Within r²SCAN+D4, the (01-12) rhombohedral germanium monoselenide surface is found to have a surface energy γ of 0.32 J m⁻².

Cr3Si-type triniobium aluminide was studied in r²SCAN, where its elongation of the Wulff shape equals 1, its flatness of the crystal's equilibrium form equals 1, its ⟨γ⟩_Wulff equals 2.146 J m⁻², its energy of formation for a particle 5 nanometres in size equals 0.062 eV atom⁻¹ and its equilibrium crystal shape (ECS) sphericity Ψ equals 0.98.

Within r²SCAN, hafnium mononitride (space group P63/mmc) is found to have a volume of 11.6 A^3/atom. Measurements on HfN (Fm-3m) find a volume of 11.53 Å³/atom (diffraction).

Within r²SCAN+rVV10, ThRu3C (space group Pm-3m) is found to have a volume of 14.8 A^3/atom.

FeTaSe3 (space group P21/m) was studied in r²SCAN+rVV10, where its volume equals 21.9 A^3/atom.

Sc4RuCu3 (space group P4/mmm) was studied in r²SCAN, with faces that a learned potential relaxed and DFT didn't, where its E_f (5 nm NP, from slabs relaxed by MLIP, not DFT) equals -0.142 eV atom⁻¹.

Within HSE, rock-salt lead(II) telluride is found to have a computed electronic band gap of 1.16 eV. As measured, it has a band gap of 0.32 eV (rock salt, 300 K).

Within r²SCAN+rVV10, the (1 0 1) Sc6ZnTe2 surface (space group Pnma) is found to have a surface energy γ of 1.15 J m⁻².

distorted antiperovskite Ca3AsN was studied in r²SCANh, where its volume equals 21.3 A^3/atom. As measured, it has a volume of 21.54 Å³/atom (diffraction).

CuPt2S4 (space group P2/m) was studied in HSE, where its computed min. direct gap equals 1.35 eV and its computed SOC-corrected band gap equals 0.98 eV.

FePdSb6 (space group C2/m) was studied in r²SCAN+rVV10, where its computed electronic band gap equals 0.00 eV.

Within r²SCAN+rVV10, the (1 0 0) K2SnBi surface (space group Pbcm) is found to have an E_vac − E_F of 1.51 eV.

Mn2Zn5 (space group C2/c) was studied in r²SCAN, where its minimum anti-site pair energy equals 0.03 eV.

Within r²SCAN, the (1 0 1) calcium indium oxide surface (space group Pnma) is found to have a surface energy γ of 1.43 J m⁻².

In2AlP3 (space group Imm2) (against: InP) was studied in DD-RSH-CAM, where its bandgap calculated with the DD-RSH-CAM functional equals 2.22 eV.

the (3 2 1) Nb6OsPt surface (space group Pm-3) was studied in r²SCAN, where its E_vac − E_F equals 3.88 eV.

Within r²SCAN, the (112) surface of CuGaGeTe4 (space group I-4) (remark: may be polar) is found to have a surface energy γ of 0.42 J m⁻².

SrRhBi2 (space group P4/nmm) was studied in r²SCAN+rVV10 (remark: the magnetic order is undecided), where its magnetic moment equals 0.10 μB per atom.

Within r²SCAN, Bi2SnSe4 (space group R-3m) is found to have a ρ of 6.87 g/cc, an energy relative to the most stable decomposition products of 12 meV/atom and a cohesive energy of the solid of 2.99 eV atom⁻¹.

Y2TiN3 (space group Immm) was studied in GGA-PBEsol, where its modulus of rigidity equals 143 GPa and its Young's modulus equals 345 GPa.

Within r²SCAN, ordered Mg1.5Hg0.5Au (space group P4/mmm) is found to have a ρ of 10.00 g/cc, an energy relative to the most stable decomposition products of -2 meV/atom, a cohesive energy of the solid of 2.56 eV atom⁻¹ and an electronic density of states at the Fermi level N(E_F) of 0.26 per eV per atom.

Within r²SCAN, the (2 1 1) Zr3As surface (space group P42/n) is found to have an E_vac − E_F of 3.81 eV.

Within r²SCAN+rVV10, the (10-10) Lu3Pt4 surface (space group R-3) is found to have a surface energy γ of 1.69 J m⁻².

Ba4Nb2O9 (space group P63/m) was studied in DD-r²SCANH with spin-orbit coupling, where its computed electronic band gap equals 6.36 eV.